Calculated properties

Mg8Sc8Sn8PN23 (P1) / HSE06 / computed largest energy gap near the Fermi level: 2.925 eV / computed gap between the highest occupied and lowest unoccupied levels: 2.925 eV
rhombohedral BiAlO3 (R3c, #161) / M08-HX / computed largest energy gap near the Fermi level: 7.112 eV / computed gap between the highest occupied and lowest unoccupied levels: 7.112 eV
triclinic H2InAsO5 (P-1, #2) / PBEsol / computed largest energy gap near the Fermi level: 2.398 eV / computed gap between the highest occupied and lowest unoccupied levels: 2.398 eV
triclinic InGa6Sb7 (P1, #1) / r²SCAN / computed largest energy gap near the Fermi level: 0.327 eV / computed gap between the highest occupied and lowest unoccupied levels: 0.327 eV
rhombohedral ordered In0.5Ga0.5S0.5Se0.5 (R3m, #160), Ge dopant on a Ga site (next to 1 In and 3 Se), 1/8 substitution / M05-2X (remark: doubtful) / computed largest energy gap near the Fermi level: 0.773 eV / total spin magnetic moment of the cell: 0.500 μB / maximum local spin moment: 0.114 μB
rhombohedral ordered CaSn0.75Ge0.25N2 (R-3m, #166), neutral missing N atom (next to 3 Ca, 1 Ge and 2 Sn), calculated in a cell of 32 atoms / r²SCAN / computed largest energy gap near the Fermi level: 0.499 eV / computed gap between the highest occupied and lowest unoccupied levels: 0.000 eV
orthorhombic HfSnSi2O8 (Cmmm, #65), neutral H in an interstitial position, calculated in a cell of 48 atoms / PBEsol / computed largest energy gap near the Fermi level: 2.782 eV / computed gap between the highest occupied and lowest unoccupied levels: 0.000 eV
orthorhombic Cs2Te3 (Cmc21, #36) / LDA / computed largest energy gap near the Fermi level: 0.490 eV / computed gap between the highest occupied and lowest unoccupied levels: 0.490 eV
orthorhombic dicalcium stannate (Pbam, #55), Mg dopant on a Ca site, 1/8 substitution / MS0 / computed largest energy gap near the Fermi level: 3.435 eV / computed gap between the highest occupied and lowest unoccupied levels: 3.435 eV [measured: undoped Ca2SnO4 (Pbam): band gap = 5.05 eV]
orthorhombic BaCdS2 (Pnma, #62), Tl dopant on a Cd site, 1/8 substitution / HSE06 / computed largest energy gap near the Fermi level: 1.230 eV / computed gap between the highest occupied and lowest unoccupied levels: 0.000 eV
triclinic Ag2VAsO6 (P-1, #2) / B3LYP / computed largest energy gap near the Fermi level: 3.189 eV / computed gap between the highest occupied and lowest unoccupied levels: 3.189 eV
Cs3RbCd2Pb2 (Pm), neutral Cs vacancy (site 3 of 3), 32-atom cell / r2SCAN50 (remark: doubtful) / computed largest energy gap near the Fermi level: 1.683 eV / computed gap between the highest occupied and lowest unoccupied levels: 1.683 eV
triclinic KCr3O8 (P-1, #2) / HISS / computed largest energy gap near the Fermi level: 3.755 eV / computed gap between the highest occupied and lowest unoccupied levels: 3.755 eV / maximum local spin moment: 2.560 μB
rhombohedral CsRb2YI6 (R3, #146), Te dopant on an I site (site 1 of 2), 1/18 substitution / PBEsol / computed largest energy gap near the Fermi level: 2.047 eV / computed gap between the highest occupied and lowest unoccupied levels: 0.677 eV
trigonal Cs2LiAlCl6 (P-3m1, #164), Sn dopant on an Al site, 16.7% Sn-doped / r²SCAN / computed largest energy gap near the Fermi level: 2.999 eV / computed gap between the highest occupied and lowest unoccupied levels: 0.498 eV
tetragonal molybdenum oxide tetrachloride (I4, #79), Nb dopant on a Mo site, 1/4 substitution / HSE06+D3(BJ) / computed largest energy gap near the Fermi level: 1.903 eV / computed gap between the highest occupied and lowest unoccupied levels: 0.360 eV / total spin magnetic moment of the cell: 1 μB / maximum local spin moment: 0.219 μB
rhombohedral YInSe2 (R3m, #160), neutral O in an interstitial position, calculated in a cell of 28 atoms / DD-r2SCANH / computed largest energy gap near the Fermi level: 1.624 eV / computed gap between the highest occupied and lowest unoccupied levels: 1.624 eV
rhombohedral La4Ti3O12 (R-3, #148) / r2SCAN+D3(BJ) / computed largest energy gap near the Fermi level: 3.437 eV / computed gap between the highest occupied and lowest unoccupied levels: 3.437 eV [measured: band gap = 3.95 eV (powder, diffuse reflectance onset)]
MgZn7S5Se3 (P3m1), Te substituting for S (site 5 of 5), 1 in 15 / HSE06 / computed largest energy gap near the Fermi level: 2.763 eV / computed gap between the highest occupied and lowest unoccupied levels: 2.763 eV
B-vanadia, Rh dopant on a vanadium site, 25% Rh-doped / HSE06 / computed largest energy gap near the Fermi level: 1.421 eV / computed gap between the highest occupied and lowest unoccupied levels: 0.721 eV [measured: undoped V2O5 (Pmmn): band gap = 2.24 eV (single crystal, semiconducting state)]
monoclinic Al2B5N7 (Cm, #8), neutral missing Al atom, calculated in a cell of 70 atoms / r²SCAN / computed largest energy gap near the Fermi level: 1.124 eV / computed gap between the highest occupied and lowest unoccupied levels: 0.062 eV
YAB (YAl3B4O12) (R32, #155), Zn dopant on an Al site, 1/6 substitution / r²SCAN / computed largest energy gap near the Fermi level: 5.686 eV / computed gap between the highest occupied and lowest unoccupied levels: 0.000 eV [measured: undoped YAl3B4O12 (R32): optical gap = 7.29 eV (vacuum-ultraviolet transmission cutoff)]
MgCr2O4 (I41/amd), Pt substituting for Cr, 1 in 8 / PBEsol (remark: doubtful: the moment doesn't fit the electron count, so bands are partly filled on this k-mesh) / computed largest energy gap near the Fermi level: 0.201 eV / computed gap between the highest occupied and lowest unoccupied levels: 0.000 eV [measured: MgCr2O4 (Fd-3m): band gap = 3.47 eV (nanostructure, UV-vis absorbance)]
trigonal La2SnI2 (P-3m1, #164) / SCAN / computed largest energy gap near the Fermi level: 0.273 eV / computed gap between the highest occupied and lowest unoccupied levels: 0.273 eV
tin(II) selenide, Ga dopant on a Sn site in a sheet, 1/18 substitution / BLYP / computed largest energy gap near the Fermi level: 0.652 eV / computed gap between the highest occupied and lowest unoccupied levels: 0.000 eV
monoclinic magnesium chromate(VI) (C2/m, #12), neutral missing O atom (site 2 of 5), calculated in a cell of 24 atoms / HSE06 / computed largest energy gap near the Fermi level: 2.731 eV / computed gap between the highest occupied and lowest unoccupied levels: 2.731 eV / total spin magnetic moment of the cell: 2 μB / maximum local spin moment: 1.548 μB
trigonal ordered HfS1.6Se0.4 (P3m1, #156) / DD-r2SCANH / computed largest energy gap near the Fermi level: 1.567 eV / computed gap between the highest occupied and lowest unoccupied levels: 1.567 eV [measured: HfS1.6Se0.4 (alloy, P-3m1): band gap = 1.73 eV (300 K, optical absorption edge)]
CsGeO6I (P312) / PBEsol / computed largest energy gap near the Fermi level: 2.649 eV / computed gap between the highest occupied and lowest unoccupied levels: 2.649 eV
HfTi2GeO8 (Pm) / PBEsol / computed largest energy gap near the Fermi level: 2.902 eV / computed gap between the highest occupied and lowest unoccupied levels: 2.902 eV
Ga8Te3Se4S (P1), Bi substituting for Se (site 3 of 4), 1 in 8 / r2SCAN+D3(BJ) (remark: doubtful: the moment doesn't fit the electron count, so bands are partly filled on this k-mesh) / computed largest energy gap near the Fermi level: 0.268 eV / computed gap between the highest occupied and lowest unoccupied levels: 0.000 eV
CdAs2 (I4122) / MS-PBEl / computed largest energy gap near the Fermi level: 0.415 eV / computed gap between the highest occupied and lowest unoccupied levels: 0.415 eV [measured: band gap = 1.0 eV (tetragonal)]
Ta2O5 (Cmmm), C substituting for O (site 1 of 3), 1 in 20 / r²SCAN / computed largest energy gap near the Fermi level: 1.251 eV / computed gap between the highest occupied and lowest unoccupied levels: 1.251 eV [measured: undoped Ta2O5 (Amm2): band gap = 4.0 eV (powder, diffuse reflectance)]